Q: What does optB86b-vdW give for W3MoAs8Te8 in R3m?
A: The magnetic moment is 0.00 μ_B/atom.

Task: estimate the r2SCAN+rVV10 result for CdC2O4 in P21/c.
Answer: hole self-trapping energy 0.70 eV and depth of the hole polaron level 2.37 eV

Task: estimate the r2SCAN result for RbSr2Th2Ti4VO16 in P21/c.
Answer: magnetic moment 0.00 μ_B/atom

Task: estimate the r2SCAN result for BeScAlO4 in Pnma.
Answer: E_f -3.42 eV atom⁻¹

Task: estimate the HSE06 result for sodalite-type Sr₄Al₆O₁₂Se.
Answer: magnetic moment 0.00 μ_B/atom

Q: What does r2SCAN give for Hf2Al2C3Bi in R-3m?
A: The V/N is 15.2 Å^3/atom.

Task: estimate the r2SCAN result for Sr₈CuCoFe₆O₂₄ in No. 221.
Answer: E_f -2.16 eV atom⁻¹

Task: estimate the PET-MAD, on structures that it relaxed and DFT didn't result for a (101̄0)-oriented Hf₃Ti₅V surface in No. 189 (remark: on (10−10), C next to Hf and Ti, H to Ti).
Answer: activation energy for dissociative chemisorption of CH₄(g) (ML potential energies and geometries) 0.00 eV and ETS for CH₄ dissociation (relaxed and evaluated with an ML potential) 0.00 eV

Q: What does r2SCAN (on a learned potential's structures, which DFT didn't relax again where its forces were small, with any size correction from that potential's own relaxations) give for SrNbF6 in R-3m?
A: The 3D percolation barrier for vacancy-mediated F migration is 0.28 eV.

Q: What does r2SCAN+rVV10 give for Pb₆La₂HfSn₂Te₁₃ in No. 2?
A: The E_f is -0.75 eV atom⁻¹.

Q: What does r2SCAN give for Pb3GeO5 in Pmc21?
A: The computed Eg^dir is 2.49 eV.

Task: estimate the PBEsol result for Cu24Ge7Se in Imm2.
Answer: magnetic moment 0.00 μ_B/atom

Task: estimate the r2SCAN result for Lu₃InO₆ in No. 206.
Answer: elastic shear modulus 67 GPa and E 178 GPa

Task: estimate the r2SCAN result for a (101)-oriented MgTa₂O₆ surface in No. 60.
Answer: surface energy per unit area 0.86 J m⁻²

Q: What does r2SCAN+rVV10 give for Cr₂HfO₈ in No. 2?
A: The bulk modulus K is 38 GPa.

Q: What does r2SCAN give for a (101̄)-oriented Rb₂GeBr₄ surface in No. 11 (remark: perhaps lowered by a distortion)?
A: The surface energy per unit area is 0.09 J m⁻².

Q: What does r2SCAN give for TlAgF2 in Pnma?
A: The magnetic moment is 0.00 μ_B/atom.

Q: What does r2SCAN+rVV10 give for a neutral Ag monovacancy in AgIn₂GaTe₃Se₂ in No. 1?
A: The net magnetic moment of the vacancy supercell relative to the pristine supercell is 0.68 μ_B.

Q: What does r2SCAN give for a (011)-oriented K₃WS₄ surface in No. 62?
A: The surface energy per unit area is 0.23 J m⁻².

Q: What does r2SCAN give for Sc₈Ti₇N₁₄ in No. 166?
A: The magnetic moment is 0.00 μ_B/atom.

Q: What does r2SCAN give for dilute-limit Cu incorporation in Ti₉N₇ in No. 12?
A: The E_sol(Cu) is 2.87 eV, the enthalpy of dissolution per Cu atom at saturation is 2.90 eV, the ΔV per Cu atom is -0.6 Å^3 and the change in heat of solution ΔH_sol on going from the elemental reference to saturation is 0.02 eV.

Q: What does r2SCAN give for Li₄Sc₃Zr₇Ir₈Cu₃Sn₆Sb₄ in No. 8?
A: The V/N is 18.5 Å^3/atom.

Q: What does r2SCAN give for Ti₃B₂₀O₆N₂₀ in No. 1?
A: The E_f is -1.70 eV atom⁻¹.

Q: What does r2SCAN give for Ta7Rh24Pt9 in P-6m2 (remark: the magnetic order is undecided)?
A: The largest atomic magnetic moment is 0.29 μ_B, the μ0M is 0.03 T, the absolute spin polarisation at the Fermi level is 2 % and the energy change from FM to the most stable non-FM ordering is 0.0 meV per magnetic atom.

Q: What does r2SCAN+U give for Ni₁₈Co₅O₂₄ in No. 164?
A: The bulk modulus K is 203 GPa.

Task: estimate the r2SCAN+rVV10 result for Cd₃₁RhTe₂₄Se₈ in No. 35.
Answer: magnetic moment 0.00 μ_B/atom

Task: estimate the r2SCAN result for Pd₄AsSe₇ in No. 4.
Answer: bulk modulus K 53 GPa

Experiment gives CuCrO2 (R-3m) an ordered moment of 2.8 μB (single crystal, for Cr, 5 K, neutron diffraction).
Q: What does r2SCAN+U give for 2H delafossite CuCrO₂?
A: The largest atomic magnetic moment is 2.44 μ_B, the μ0M is 0.00 T and the energy change from FM to the most stable non-FM ordering is -6.7 meV per magnetic atom.

Q: What does r2SCAN+rVV10 give for a (010)-oriented ordered CdTe₀.₇₅Se₀.₂₅ surface in No. 25?
A: The surface energy per unit area is 0.38 J m⁻².

Task: estimate the band alignment in G0W0 (on r2SCAN's bands) result for a (110)-oriented zinc-blende BP surface in No. 216.
Answer: E_vac − E_VBM at the G0W0 level 6.46 eV and depth of the G0W0 conduction band minimum below the vacuum level at the most stable surface 4.32 eV

Task: estimate the r2SCAN result for YHgInS4 in Imma.
Answer: E_f -1.18 eV atom⁻¹

Q: What does r2SCAN give for a (211)-oriented Dy₂O₃ surface in No. 60?
A: The surface energy per unit area is 1.37 J m⁻².